First-principles data

Within PBEsol, VW2HfO8 [No. 115] is found to have a density of states within about 0.4 eV of the Fermi level of 0.439 states/eV per atom, a spin polarisation near the Fermi level of 8.24 % and a largest spin moment on one atom of 0.395 μB. Within r²SCAN, Mg4TiSnO8 [F-43m] (+4.5% shear strain between [110] and [001]) is found to have an energy relative to the unstrained cell of 7.102 meV/atom and a shear stress of 4.646 GPa. cubic perovskite SnMgO3 was studied in PBE, where its Poisson's ratio (Hill average) equals 0.304, its longitudinal speed of sound in a polycrystal equals 7.153 km/s, its transverse speed of sound in a polycrystal equals 3.798 km/s and its elastic Debye temperature equals 537.0 K. GeGaInTe4 [No. 119] was studied in PBEsol, where its formation energy equals -0.08 eV/atom. Within MACE-MPA-0 (machine-learned potential), Ag2NiRu [No. 160] is found to have a bulk modulus of 132 GPa. Within PET-OMat-S (machine-learned potential), In2CoNiBi2 [R3m] is found to have an elastic constant C44 of 34.34 GPa. A sheet of Bi2Sc2SeTe5 was studied in PBEsol, where its calculated band gap equals 1.07 eV. Within PET-OMat-S (machine-learned potential), In4N2PSb [No. 8] is found to have a shear modulus (Hill average) of 23.24 GPa, a Young's modulus (Hill average) of 61.92 GPa, a Poisson's ratio (Hill average) of 0.332, a Vickers hardness (empirical estimate) of 3.510 GPa, a longitudinal speed of sound in a polycrystal of 3.987 km/s and a transverse speed of sound in a polycrystal of 2.000 km/s. HfGe2SiO8 [No. 47] was studied in SevenNet-l3i5 (machine-learned potential) (remark: without LO-TO splitting), where its highest zone-center phonon frequency equals 881 cm-1. Within PBEsol+U, FeScLa2O6 [No. 148] (external pressure of 5 GPa) is found to have a calculated band gap of 1.74 eV. Y2O3 [P21/m] (+1.5% biaxial strain in the (010) plane, other dimensions held) was studied in LDA, where its calculated smallest direct gap equals 2.667 eV. In the lab, unstrained Y2O3 (Ia-3) shows a band gap of 5.6 eV (approximate value). Within PBE+D3(BJ), MgGeN2 [No. 156] (-2.25% biaxial strain in (0001), no Poisson relaxation) (remark: without LO-TO splitting) is found to have a highest zone-center phonon frequency of 842 cm-1. Within B3LYP, SnCSi6 [P-42m] (remark: doubtful: the k-points may have missed a band edge, or a crossing of bands) is found to have a calculated band gap of 0.88 eV. Within PBEsol, ordered Sc0.5In0.5N [No. 166] (+3.6% biaxial strain in (0001), no Poisson relaxation) is found to have a mean distance to the nearest neighbour of 2.319 Å, a shortest distance from Sc to its first shell of neighbours of 2.300 Å and a longest distance from Sc to its first shell of neighbours of 2.300 Å. Within LDA, Ru2Si [No. 194] is found to have a density of 9.921 g/cm³, a mean distance to the nearest neighbour of 2.460 Å, a lattice constant a of 4.120 Å, a lattice constant c of 5.244 Å and a mean distance from the Ru site to its first shell of neighbours of 2.660 Å. Experimentally, Ru2Si (orthorhombic, Pnma) has a density of 9.75 g/cm³. Within MACE-MPA-0 (machine-learned potential), ordered Sn0.1Ge0.6Si0.3 [No. 8] (uniaxial [100] strain of +1.2%) is found to have a volume of 23.5 Å³/atom. InAgNa2P2 [No. 115] was studied in PBE, where its volume equals 21.8 Å³/atom. L11 PtCo (FM state) was studied in PBE (remark: doubtful: it includes the strain energy of another functional's geometry), where its formation energy equals -0.01 eV/atom. As measured, PtCo (P4/mmm) has a formation enthalpy of -25 kJ/mol (thermochemical compilation). TiO2 [No. 152] (uniaxial [0001] strain of +1%) was studied in LDA (remark: doubtful), where its hole mass (harmonic mean over directions) equals 1.611 m_e. In the lab, unstrained TiO2 (anatase, I41/amd) shows a hole mass of 0.8 m_e. tetragonal ZrO2 (uniaxial [110] strain of -0.75%) was studied in PBEsol, where its lattice constant a equals 3.575 Å, its lattice constant c equals 5.185 Å, its density equals 6.176 g/cm³, its mean distance to the nearest neighbour equals 2.071 Å, its shortest distance from Zr to its first shell of neighbours equals 2.071 Å and its longest distance from Zr to its first shell of neighbours equals 2.071 Å. Measurements on unstrained ZrO2 (tetragonal, P42/nmc) find a = 5.11 Å (face-centred fluorite-type cell) and a density of 6.1 g/cm³. Within PET-MAD-S 1.6 (machine-learned potential), AlB6N4As3 [No. 8] (remark: doubtful: it relaxed to a cell whose proportions differ from the given one's by over 8%; without LO-TO splitting) is found to have a highest zone-center phonon frequency of 1098 cm-1. Within PBE, MnCuCd2 [P4/mmm] (-2.4% biaxial strain in the (001) plane) is found to have a density of states within about 0.2 eV of the Fermi level of 0.644 states/eV per atom, a spin polarisation near the Fermi level of -49.99 %, a largest spin moment on one atom of 3.697 μB and a mean in-plane stress, positive in tension of -0.411 GPa. Ca2Li2SbAs [No. 25] was studied in PBE, where its lowest optical phonon at the zone centre (negative if imaginary) equals 24.99 cm⁻¹. wurtzite ZnO [P63mc] (-2% uniaxial strain along [11-20]) was studied in Tersoff (force field) (remark: without LO-TO splitting), where its highest zone-center phonon frequency equals 673 cm-1. When ZnO (P63mc) is measured, the highest zone-centre phonon is 552 cm⁻¹ (the silent B1 mode, at 10 K, by inelastic neutron scattering, on a single crystal).